DFT results

PBEsol predicts that PtNiSi [#131] has a room-temperature resistivity of 7.7 uOhm cm. When PtNiSi (P-62m) is measured, the resistivity is 273 μΩ cm (polycrystal, 300 K, four-probe).

r²SCAN predicts that KSrPdAg [#38] has a room-temperature resistivity of 28.2 uOhm cm.

PBEsol predicts that LiPtAl2 [#225] has a room-temperature resistivity of 6.3 uOhm cm.

r²SCAN predicts that ZrRhPt [#194] (at the lattice parameters of TiRhPt) has a room-temperature resistivity of 25.5 uOhm cm.

r²SCAN gives Lu2S [#129] a room-temperature resistivity of 53.4 uOhm cm.

PBEsol gives HfTaInAl [#99] a room-temperature resistivity of 17.3 uOhm cm.

r²SCAN predicts that Ag (silver) [#225] (under uniaxial strain of +1.6% in the [111] direction) has a room-temperature resistivity of 1.8 uOhm cm. In experiments on unstrained Ag (Fm-3m), the resistivity is 1.63 μΩ cm (293 K).

PBEsol predicts that Pt4AuCuSn2 [#38] has a room-temperature resistivity of 18.9 uOhm cm.